Computed values

optB86b-vdW predicts that AgBiI4 (Imma) has a calculated band gap of 0.97 eV. As measured, AgBiI4 (rudorffite, hexagonal setting, R-3m) has a band gap of 1.72 eV (powder, UV-vis diffuse reflectance).
HSE06 gives Ca<sub>6</sub>N<sub>3</sub>HI<sub>2</sub> (P-3m1) a calculated least direct gap of 3.35 eV, a calculated band gap with spin-orbit coupling of 2.84 eV, a density of 3.63 g/cm³ and an energy above competing phases of 17 meV/atom.
r²SCAN+U predicts that CrGeSbO<sub>6</sub> (P4<sub>2</sub>nm) has a largest atomic moment of 2.42 μB, a magnetisation of 0.00 T and a lead of parallel spins over the best other order of -2 meV per magnetic atom.
r²SCAN+rVV10 predicts that the Bi<sub>2</sub>Se<sub>3</sub>O<sub>10</sub> (110) surface (C2/c) has a surface energy of 0.45 J/m2.
r²SCAN+rVV10 predicts that Pb2SeS (R-3m) has a shear modulus of 32 GPa and a Young's modulus of 80 GPa.
r²SCAN gives the Ni<sub>9</sub>ScU<sub>2</sub> (11-20) surface (R3m) a surface energy of 2.10 J/m2.
r²SCAN, against HSE06's band edges predicts that a nickel substitutional on silicon in ZnCu<sub>2</sub>SiTe<sub>2</sub>S<sub>2</sub> (C2) has a defect's donor level, below the conduction-band bottom of 1.38 eV, a defect's acceptor level, above the valence-band top of 0.40 eV, a defect's deepest level, from the nearer band edge of 0.60 eV, a peak of the defect's emission of 1.08 eV and a defect's classical barrier to capture of 2.84 eV.
r²SCAN+rVV10 predicts that Ga<sub>2</sub>CuTi (P4/mmm) has a bulk modulus of 135 GPa.
r²SCAN+rVV10 gives MnRb<sub>2</sub>H<sub>6</sub> (Fm-3m) a volume of 16.6 Å³/atom.
r²SCAN+rVV10 gives the Al<sub>2</sub>AuSc (112) surface (Cmcm) a surface energy of 1.52 J/m2.
r²SCAN predicts that Mg2Ir5SiB2 (P4/mbm) has a bulk modulus of 259 GPa.
r²SCAN gives an interstitial chlorine atom in La<sub>8</sub>Ge<sub>5</sub>Bi (I-4) a binding energy of one added Cl atom of 1.41 eV, a volume that one added Cl atom takes up of 28.6 Å³ and a change of the cell's net moment with one Cl atom added of 1.6 μB.
the study of adsorption in HSE06 (starting from r²SCAN's structures) predicts that the Nb<sub>3</sub>Ba<sub>4</sub>O<sub>10</sub> (001) surface (I4/mmm) has an adsorption energy of H by HSE06 of -0.124 eV.
r²SCAN predicts that the Ca<sub>8</sub>Mg<sub>8</sub>As<sub>7</sub>O<sub>32</sub>SeF<sub>8</sub> (001) surface (C2) (remark: may be polar) has a surface energy of 0.85 J/m2.
B3LYP gives Ti<sub>8</sub>Pb<sub>7</sub>CaO<sub>24</sub> (P4mm) a calculated band gap of 3.71 eV.
PBEsol predicts that Ga2AlN3 (Imm2) has a shear modulus of 110 GPa and a Young's modulus of 276 GPa.